Computed values

crystal, symmetry, system, experiment, theory, calculated electronic band gap [eV]
orthorhombic Rb2PdSe2, #71, -, -, r2SCAN, 1.11
cubic zirconium disulfide, #227, "(001) slab, t_film = 5.1 Å", "bulk ZrS2 (1T octahedral layered, P-3m1): band gap 1.68 eV", HSE06, 2.22